We ran DFT-r2SCAN on Li<sub>3</sub>Ti<sub>4</sub>O<sub>8</sub> [R-3m] and found that its B<sub>0</sub> is 128 GPa.
When LiZr<sub>3</sub>TaN<sub>6</sub> [Ia-3] is calculated with DFT-r2SCAN, the elastic shear modulus is 117 GPa and the elastic modulus (E) is 298 GPa.
We ran r²SCAN+U on Cu<sub>2</sub>Ta<sub>4</sub>O<sub>11</sub> [C2/c] and found that its B<sub>0</sub> is 189 GPa.
We ran r²SCAN+D4 on GaVO<sub>4</sub> [C222<sub>1</sub>] and found that its mean atomic volume is 16.3 A^3/atom.
We ran r²SCAN+DMFT at 600 K with no U on the anions on Ta<sub>2</sub>V<sub>4</sub>O<sub>9</sub> [P-3c1] (double counting: following, bands: r2scan, kelvin: 600, wavelength: 633) and found that its paramagnetic band gap in the DMFT optical calculation is 1.9 eV, its reflectivity at 633 nm (DMFT) is 19 %, its α(633 nm) from DMFT is 2.7 per μm, its E(α = 5 μm⁻¹) in DMFT (insulator) is 2.2 eV and its DMFT-calculated solar absorptivity at a film thickness of 200 nm is 32 %.
When full-Heusler Ni<sub>2</sub>ZrGa is calculated with DFT-r2SCAN, the mean atomic volume is 13.9 A^3/atom. When it is measured, the volume is 14.21 Å³/atom (diffraction).
We ran DFT-r2SCAN on CsGeTe<sub>2</sub> [P2<sub>1</sub>/c] and found that its clamped-ion permittivity ε<sub>∞</sub> computed with the r2SCAN functional is 6.51.
We ran DFT-HSE06 on KAlHF<sub>3</sub> [Cmmm] and found that its calculated band gap E<sub>g</sub> is 8.24 eV.
We ran r²SCAN+U on Cu<sub>3</sub>TiTa<sub>3</sub>O<sub>11</sub> [P6<sub>3</sub>22] and found that its B<sub>0</sub> is 204 GPa.
We ran DFT-PBEsol on KLa5Ti5O18 [R3] and found that its mean atomic volume is 12.0 A^3/atom.
We ran r²SCAN+rVV10 on the (21-30) surface of LiBeP [P63mc] (remark: perhaps lowered by a distortion) and found that its surface energy γ is 0.87 J/m^2.
When the (110) facet of vigezzite (CaNb<sub>2</sub>O<sub>6</sub>) is calculated with DFT-r2SCAN, the surface energy γ is 1.06 J/m^2.
We ran DFT-r2SCAN on ReOs<sub>2</sub>Al<sub>3</sub>Ge<sub>2</sub> [P4/mmm] and found that its B<sub>0</sub> is 220 GPa.
When Li<sub>2</sub>Be<sub>4</sub>CN<sub>2</sub> [P-3m1] is calculated with HSE06+D3, the calculated E<sub>g</sub>^dir is 4.84 eV, the volumetric mass density is 2.53 g/cc and the formation energy with respect to competing phases is 27 meV/atom.
We ran DFT-r2SCAN on Sc<sub>3</sub>Ti<sub>4</sub>N<sub>7</sub> [R3] and found that its enthalpy of formation is -2.04 eV per atom.
We ran DFT-r2SCAN on Zn2Ga2O5 [Imm2] and found that its B<sub>0</sub> is 87 GPa.